{"formula": "monoclinic ordered Hf0.5Zr0.5O2", "sg": "No. 7", "case": "P = 4.5 GPa", "xc": "PBE", "remark": "doubtful", "reciprocal of the direction-averaged inverse hole effective mass [m0]": 2.895}
{"formula": "rhombohedral Ag3SBr", "sg": "No. 146", "xc": "rSCAN", "remark": "doubtful", "reciprocal of the direction-averaged inverse hole effective mass [m0]": 2.155}
{"formula": "tetragonal Lu2ScInN4", "sg": "No. 119", "xc": "r2SCAN", "reciprocal of the direction-averaged inverse hole effective mass [m0]": 0.383}
{"formula": "tetragonal Mg2ZrTiO6", "sg": "No. 123", "xc": "PBEsol", "remark": "doubtful", "reciprocal of the direction-averaged inverse hole effective mass [m0]": 1.578}
{"formula": "monoclinic Tl2SnGeCl6", "sg": "No. 6", "xc": "LDA", "reciprocal of the direction-averaged inverse hole effective mass [m0]": 0.868}
{"formula": "Mg3Al2N4", "sg": "C2/c", "case": "+2.4% uniaxial strain along [100], other dimensions held", "xc": "revTPSS", "reciprocal of the direction-averaged inverse hole effective mass [m0]": 1.647}
{"formula": "willemite-II Si3N4", "sg": "I-43d", "xc": "PBEsol", "remark": "doubtful", "reciprocal of the direction-averaged inverse hole effective mass [m0]": 1.323}
{"formula": "γ-LiAlO2", "xc": "optB88-vdW", "reciprocal of the direction-averaged inverse hole effective mass [m0]": 2.568}
{"formula": "monoclinic SnHfSiO6", "sg": "No. 3", "xc": "LDA", "remark": "doubtful", "reciprocal of the direction-averaged inverse hole effective mass [m0]": 2.804}
{"formula": "GaBP2", "sg": "P3m1", "case": "+1.6% biaxial strain in the (0001) plane", "xc": "PBEsol", "reciprocal of the direction-averaged inverse hole effective mass [m0]": 0.316, "energy relative to the unstrained structure [meV atom⁻¹]": 6.142, "average in-plane stress (tensile positive) [GPa]": 3.891}
{"formula": "hexagonal ordered GaSe0.5S0.5", "sg": "No. 187", "case": "biaxial ε_∥ = -2.4%, (0001) plane", "xc": "r2SCAN+rVV10", "reciprocal of the direction-averaged inverse hole effective mass [m0]": 0.429, "energy relative to the unstrained structure [meV atom⁻¹]": 12.61, "average in-plane stress (tensile positive) [GPa]": -3.672}
{"formula": "tetragonal Sr2ZrTiO6", "sg": "No. 87", "case": "[110] axis strained uniaxially by -0.75%", "xc": "r2SCAN", "remark": "doubtful", "reciprocal of the direction-averaged inverse hole effective mass [m0]": 1.924}
{"formula": "cubic double perovskite Ba2YNbO6", "case": "biaxial ε_∥ = -0.75%, (001) plane", "xc": "r2SCAN", "remark": "doubtful", "reciprocal of the direction-averaged inverse hole effective mass [m0]": 1.441}
{"formula": "monoclinic ScGaAl2N4", "sg": "No. 6", "xc": "PBEsol", "remark": "doubtful", "reciprocal of the direction-averaged inverse hole effective mass [m0]": 1.494}
{"formula": "orthorhombic HfGeTi2O8", "sg": "No. 25", "case": "sheared by +1.5% between the [010] and [001] axes", "xc": "LDA", "reciprocal of the direction-averaged inverse hole effective mass [m0]": 2.271}
{"formula": "half-Heusler TiCoSb", "sg": "F-43m", "case": "at 4 GPa", "xc": "rev-vdW-DF2", "remark": "doubtful", "reciprocal of the direction-averaged inverse hole effective mass [m0]": 0.777, "lab value": "TiCoSb (half-Heusler C1b, F-43m) at ambient pressure: hole mass = 1.9 m_e (single crystal, heavy holes, ARPES)"}
{"formula": "tetragonal Ca2AlTaO6", "sg": "No. 123", "xc": "mBJ", "reciprocal of the direction-averaged inverse hole effective mass [m0]": 1.387}
{"formula": "rhombohedral GeSi13", "sg": "No. 160", "case": "+2% (0001) biaxial strain, out-of-plane dimension fixed", "xc": "optB88-vdW", "reciprocal of the direction-averaged inverse hole effective mass [m0]": 0.213}
{"formula": "Mg3Cd2O5", "sg": "Immm", "case": "+1% biaxial strain in the (001) plane", "xc": "PBE", "reciprocal of the direction-averaged inverse hole effective mass [m0]": 1.587}
{"formula": "monoclinic ordered In0.75Sc0.25N", "sg": "No. 7", "xc": "r2SCAN", "remark": "doubtful", "reciprocal of the direction-averaged inverse hole effective mass [m0]": 0.508}
{"formula": "trigonal Cs3Sb2Cl9", "sg": "No. 150", "xc": "revPBE+D3(BJ)", "reciprocal of the direction-averaged inverse hole effective mass [m0]": 0.913}
{"formula": "rhombohedral Cu3AsS3", "sg": "No. 161", "xc": "PBEsol", "reciprocal of the direction-averaged inverse hole effective mass [m0]": 0.617}
{"formula": "orthorhombic PbHfO3", "sg": "No. 38", "case": "biaxial ε_∥ = +1.2%, (100) plane", "xc": "GLLB-SC", "reciprocal of the direction-averaged inverse hole effective mass [m0]": 0.671}
{"formula": "SnBiSbTe4", "case": "two-dimensional structure, -1% in-plane biaxial strain", "xc": "PBEsol", "remark": "doubtful", "reciprocal of the direction-averaged inverse hole effective mass [m0]": 0.179}